Calculated properties

Q: What does r2SCAN+U+rVV10 give for HfMnBr6 in P-31c (evaluated at temperature T = 300 K)?
A: The lattice thermal conductivity (a) is 1.3 W/(m K), the lattice thermal conductivity (b) is 1.3 W/(m K) and the lattice thermal conductivity (c) is 0.47 W/(m K).

Task: estimate the DFT-r2SCAN result for InVO4 in Pnc2 (at 600 K).
Answer: frequency below which heat is carried (50%) 73 cm-1 and frequency below which heat is carried (90%) 357 cm-1

Task: estimate the HSE06 with spin–orbit coupling result for ordered ZnGe0.5Si0.5P2 in I-4.
Answer: undoped Seebeck coefficient with scattering by density of states (900 K) -233 μV/K

Task: estimate the PBEsol+U result for SrNi4O8 in R-3m.
Answer: highest polar longitudinal frequency 658 cm-1

Q: What does DFT-r2SCAN give for the inner-shell 3d electrons of Sn atoms in kagome iron monostannide in P6/mmm (reference: white tin, in space group 141)?
A: The binding energy from the Fermi level is 485.02 eV, the binding energy shift is 0.12 eV, the initial state part of the shift is 0.06 eV and the screening part of the shift is 0.05 eV.

Q: What does DFT-r2SCAN give for fluorite-type Ga2Pt?
A: The highest phonon energy is 25 meV.

Task: estimate the DFT-r2SCAN result for LiNaSe in Pnma.
Answer: calculated band gap 3.28 eV

Task: estimate the HSE06 with spin–orbit coupling result for Ag2SrGeS4 in I222.
Answer: undoped Seebeck coefficient (a, 900 K) -214 μV/K, undoped Seebeck coefficient (b, 900 K) -80 μV/K and undoped Seebeck coefficient (c, 900 K) -316 μV/K

Q: What does DFT-r2SCAN give for CaLaMgAl2Si3O12(OH) in P21/m (at 300 K)?
A: The median free path (heat carriers) is 13 nm, the median speed (heat carriers) is 3.0 km/s and the median lifetime (heat carriers) is 4.5 ps.

Q: What does DFT-r2SCAN give for ErNaO2 in C2/c (remark: without LO-TO splitting)?
A: The highest zone-center phonon is 567 cm⁻¹.

Q: What does r2SCAN with spin–orbit coupling give for p-type carriers in c-boron nitride?
A: The highest power factor over relaxation time (300 K) is 20 ×10¹⁰ W/(m K² s), the highest power factor over relaxation time (600 K) is 54 ×10¹⁰ W/(m K² s) and the highest power factor over relaxation time (900 K) is 95 ×10¹⁰ W/(m K² s).

Q: What does DFT-r2SCAN give for Cr4AlPdS8 in I-4m2 (evaluated at temperature T = 300 K)?
A: The median free path (heat carriers) is 120 nm, the median speed (heat carriers) is 3.0 km/s and the median lifetime (heat carriers) is 29 ps.

Q: What does DFT-r2SCAN give for ordered In0.125Al0.875N in Cm?
A: The vibrational free energy (50 K) is 93 meV/atom, the vibrational free energy (100 K) is 93 meV/atom, the vibrational free energy (200 K) is 89 meV/atom, the vibrational free energy (298 K) is 80 meV/atom, the vibrational free energy (600 K) is 22 meV/atom and the vibrational free energy (1000 K) is -107 meV/atom.

Task: estimate the DFT-r2SCAN result for Ga5Pd2Sr in Immm.
Answer: resistivity rise at 300 K 0.34 % per K, resistivity at 77 K 5.0 μΩ cm, resistivity of 8nm wire along best of three axes at 300 K 39 μΩ cm, current weighted mean free path at 300 K 7.5 nm, Drude lifetime at 300 K 7.6 fs and electronic thermal conductivity by Wiedemann Franz at 300 K 31 W/(m K)

Task: estimate the r2SCAN+rVV10 result for CdRb4Br6 in R-3c.
Answer: rms displacement along one axis at 0 K (Rb) 0.057 Å, rms displacement along one axis at 0 K (Cd) 0.046 Å and rms displacement along one axis at 0 K (Br) 0.054 Å

Q: What does r2SCAN+rVV10 and r2SCAN give for InLa3Se6 in Cmc21?
A: The elastic constant (C44) is 18.3 GPa, the elastic constant (C55) is 17.7 GPa and the elastic constant (C66) is 17.8 GPa.

Q: What does DFT-r2SCAN give for Cs2LiLaB2O6 in Pbcm?
A: The mean on site force constant (Cs) is 47 N/m, the mean on site force constant (Li) is 86 N/m, the mean on site force constant (La) is 194 N/m, the mean on site force constant (B) is 616 N/m and the mean on site force constant (O) is 282 N/m.

Q: What does r2SCAN with spin–orbit coupling give for conduction-band electrons in dysprosium oxide telluride in I4/mmm (remark: The undoped crystal's own electrons and holes change the coefficient by 10 μV/K or more up to 10¹⁸ per cm³ at 900 K, and the second set's often at heavier doping and lower temperature too. Those values hang on the gap, and on giving electrons and holes the same relaxation time. r2SCAN usually makes a gap too narrow. In the DFT code and without spin-orbit coupling, HSE06 gives these bands a gap of 1.68 eV)?
A: The Seebeck coefficient at 900 K (doping 1e+18 per cm³) is -699 μV/K, the Seebeck coefficient at 900 K (doping 1e+19 per cm³) is -524 μV/K, the Seebeck coefficient at 900 K (doping 1e+20 per cm³) is -325 μV/K and the Seebeck coefficient at 900 K (doping 1e+21 per cm³) is -126 μV/K.

Q: What does DFT-r2SCAN give for ordered AgIn0.5Al0.5O2 in P-3m1?
A: The calculated least direct gap is 1.99 eV.

As measured, C3H8ON2 (Fdd2) has a volume of 9.10 Å³/atom (180 K, diffraction).
Q: What does r2SCAN+rVV10 give for C3H8ON2 in Fdd2?
A: The volume is 8.4 Å³ per atom.

Q: What does r2SCAN+U give for FeLi6Cl8 in I4/mmm?
A: The energy above hull is 2 meV/atom and the density is 2.35 g/cm³.

Task: estimate the DFT-r2SCAN result for ordered In0.25Ga0.75N in Cm (remark: signs depend on the cell's orientation).
Answer: Pockels coefficient (r23) -0.70 pm/V, Pockels coefficient (r51) 0.62 pm/V, Pockels coefficient (r13) 0.62 pm/V, Pockels coefficient (r21) -0.62 pm/V, Pockels coefficient (r42) -0.54 pm/V and Pockels coefficient (r33) -0.50 pm/V

Task: estimate the r2SCAN+rVV10 and r2SCAN result for diarsenic trioxide in P21.
Answer: electron Frohlich coupling 1.96, electron polaron binding 131 meV, electron polaron mass 1.4 m_e, hole Frohlich coupling 2.51, hole polaron binding 166 meV and hole polaron mass 2.6 m_e

Task: estimate the r2SCAN+rVV10 result for Ba5P8 in C2/m (remark: has imaginary modes; without LO-TO splitting).
Answer: highest zone-center phonon 422 cm⁻¹